Computed values

| Formula | Symmetry | Case | Method | Result | measured |
|---|---|---|---|---|---|
| Ba3MoO6 | C2/m | +4.5% shear strain between [100] and [010] | hybrid DFT (HSE06) | calculated direct band gap 3.727 eV; reciprocal of the direction-averaged inverse hole effective mass 1.755 m0; strain-induced change in total energy 0.993 meV atom⁻¹; shear stress component 0.507 GPa | - |
| AsO | C2/c | at 3 GPa | rMS-RPBEl | calculated direct band gap 1.658 eV | - |
| MgGeO₃ ilmenite | - | - | r²SCAN+D3(BJ) | calculated direct band gap 5.021 eV | MgGeO3 (Pbca): optical gap 5.68 eV (polycrystal, 295 K, diffuse reflectance) |
| orthorhombic Ba₂Sr₂Se₃Te | Pmmm, #47 | (001) plane strained biaxially by -1% | hybrid DFT (HSE06) | calculated direct band gap 2.562 eV; strain-induced change in total energy 1.719 meV atom⁻¹; average in-plane stress (tensile positive) -0.770 GPa | - |
| orthorhombic Zn₂PN₃ | Cmce, #64 | - | DD-PBE0 | calculated direct band gap 2.891 eV; median photon energy of the optical transitions 8.734 eV | - |
| orthorhombic Y₂O₃ | Pbca, #61 | - | DD-RSH-CAM | calculated direct band gap 7.475 eV | Y2O3 (Ia-3): band gap 5.7 eV |
| orthorhombic C₇H₉N | Fdd2, #43 | at p = 1.5 GPa | PBEsol+D3 | calculated direct band gap 3.923 eV | - |
| triclinic N | P1̄, #2 | at p = 3 GPa | HSE06+D3(BJ) | calculated direct band gap 8.763 eV | N2 (Pa-3): optical gap 8.5 eV (film, 6 K, VUV absorption) |